Simulation summary

optB88-vdW run on Ti5Nb (space group Pmmm) (remark: doubtful: it relaxed to a cell whose proportions differ from the given one's by over 8%) finished: V/N = 17.3 Å³ per atom
GFN1-xTB (tight binding) run on ordered Ge0.125Si0.875 (space group #8), started as P1 finished: V/N = 22.3 Å³ per atom
GGA-PBEsol run on NbSiC2 (space group #186) finished: V/N = 12.2 Å³ per atom
PET-OMat-S (machine-learned potential) run on α-quartz SiO2 (space group #154), -0.8% biaxial strain in the (0001) plane finished: V/N = 13.1 Å³ per atom [experimental value: unstrained SiO2 (P3221): volume 12.58 Å³/atom (298 K, diffraction)]
SevenNet-0 (machine-learned potential) run on Re2CoB2 (space group #127) finished: V/N = 10.2 Å³ per atom
MACE-MPA-0 (machine-learned potential) run on cubic CaRuO3 finished: V/N = 12.2 Å³ per atom [experimental value: CaRuO3 (Pnma): volume 11.29 Å³/atom (diffraction)]
PET-OMat-S (machine-learned potential) run on MoWO5 (space group I4mm) finished: V/N = 18.7 Å³ per atom
SevenNet-l3i5 (machine-learned potential) run on ordered In0.8Al0.2N (space group #166) finished: V/N = 12.1 Å³ per atom
r²SCAN run on WN (space group P63/mmc), -4.5% biaxial strain in the (0001) plane finished: V/N = 9.4 Å³ per atom [experimental value: unstrained WN (P-6m2): volume 10.23 Å³/atom (diffraction)]
rev-vdW-DF2 run on ZrTi2N3 (space group #164) finished: V/N = 10.4 Å³ per atom
GGA-PBE run on Er10CoGa5 (space group Fmm2) finished: V/N = 24.5 Å³ per atom
GGA-PBE run on CuAg7O4 (space group #166), +2% biaxial strain in the (10-10) plane finished: V/N = 17.9 Å³ per atom
PET-MAD-S 1.6 (machine-learned potential) run on BiPO4 (space group #65) finished: V/N = 11.6 Å³ per atom [experimental value: BiPO4 (P21/m): volume 13.44 Å³/atom (diffraction)]
BLYP run on LiScF4 (space group #166), at 3 GPa finished: V/N = 11.2 Å³ per atom
r²SCAN run on Al3AsSb2 (space group P3m1) finished: V/N = 27.2 Å³ per atom
GGA-PBE run on A15 Mo3Si (space group Pm-3n) finished: V/N = 14.8 Å³ per atom [experimental value: volume 14.61 Å³/atom (diffraction)]
GGA-PBE run on YTaO4 (space group #115), at 12 GPa finished: V/N = 10.9 Å³ per atom [experimental value: YTaO4 (P2/c) at ambient pressure: volume 12.25 Å³/atom (diffraction)]
GGA-PBE run on Zr3WGe3Si5 (space group #3) finished: V/N = 16.4 Å³ per atom
MACE-MPA-0 (machine-learned potential) run on Sr2ZrNbO6 (space group P4/mmm) finished: V/N = 14.2 Å³ per atom
PET-OMat-S (machine-learned potential) run on PtNiGeSi (space group #6), +1.5% uniaxial strain along [010] finished: V/N = 14.3 Å³ per atom
GGA-PBE run on BaPbSn2O6 (space group #25), at 16 GPa finished: V/N = 13.1 Å³ per atom
SevenNet-0+D3(BJ) (machine-learned potential) run on Ge2N2O (space group #36) finished: V/N = 13.8 Å³ per atom [experimental value: volume 13.68 Å³/atom (diffraction)]
PET-OMAD-S (machine-learned potential) run on ordered Sn0.5Ge0.25Si0.25 (space group #156), +0.75% biaxial strain in the (0001) plane finished: V/N = 28.0 Å³ per atom
GGA-PBEsol run on BiS (space group #225) finished: V/N = 25.7 Å³ per atom